Calculated properties

In the lab, Sr2PbO4 (Pbam) shows a = 6.159, b = 10.078, c = 3.502 Å (orthorhombic Pbam, single crystal, single-crystal X-ray diffraction, on the paper's own axes). When Sr2PbO4 (Pbam) is calculated with PBEsol, the lattice constant a is 6.151 Å, the lattice constant b is 10.09 Å, the lattice constant c is 3.508 Å, the density is 6.812 g/cm³, the mean distance to the nearest neighbour is 2.285 Å and the shortest distance from Pb to its first shell of neighbours is 2.128 Å.

When Mg2O5SnZn2 (R3m, #160) is calculated with MACE-MPA-0 (machine-learned potential), the volume is 13.5 Å³/atom.

We ran PW91 on PtPd2NiSi4 (Pm) (-2.4% biaxial strain in the (001) plane) and found that its volume is 14.3 Å³/atom.

When FeKTe2 (C2/c, #15) is calculated with PBEsol, the magnetic moment is 0.00 μB/atom.

When GeMoSi3W (Pm, #6) (biaxial ε∥ = -2%, (001) plane) is calculated with optB88-vdW, the computed band gap is 0.00 eV.

We ran r2SCAN+rVV10 on WMoNbO9 (P4mm) (remark: doubtful: it includes the strain energy of another functional's geometry) and found that its formation energy is -2.14 eV/atom.

We ran PBEsol on Co3Fe2Pt3 (P4mm, #99) and found that its density is 14.47 g/cm³, its mean distance to the nearest neighbour is 2.514 Å, its lattice constant a is 3.736 Å, its lattice constant c is 7.183 Å and its mean distance from the Co site to its 12 nearest neighbours is 2.553 Å.

When LaIn3 (Pm-3m) is calculated with rev-vdW-DF2, the bulk modulus is 52 GPa.